{"formula": "KIO3", "sg": "R3c", "xc": "r²SCAN", "energy of formation [eV per atom]": -0.99, "experimental value": "KIO3 (P1): formation enthalpy = -501.4 kJ/mol (298 K)"}
{"formula": "orthorhombic manganese bromide", "sg": "Pnnm, no. 58", "xc": "r2SCAN+U+rVV10", "largest atomic moment [μB]": 4.54, "magnetisation [T]": 0.00, "lead of parallel spins over the best other order [meV per magnetic atom]": -28, "experimental value": "MnBr2 (trigonal, P-3m1): ordered moment = 5 μB (for Mn, 1.35 K)"}
{"formula": "cubic CeCu3Co4O12", "sg": "Im-3, no. 204", "xc": "r2SCAN+U", "net moment [μB per atom]": 0.03}
{"formula": "tetragonal Th3Si2", "sg": "P4/mbm, no. 127", "xc": "r²SCAN", "volume [Å³ per atom]": 25.7, "experimental value": "volume = 25.50 Å³/atom (diffraction)"}